{"formula": "PdSeO3", "sg": "P21/m", "observed": "PdSeO3 (P21/m): optical gap 2.71 eV (nanostructure, 2 layers, UV-vis absorption)", "xc": "optB86b-vdW", "calculated band gap [eV]": 1.05}
{"formula": "Cs2Ag12Te7", "sg": "P-3", "xc": "HSE06", "calculated band gap [eV]": 0.99}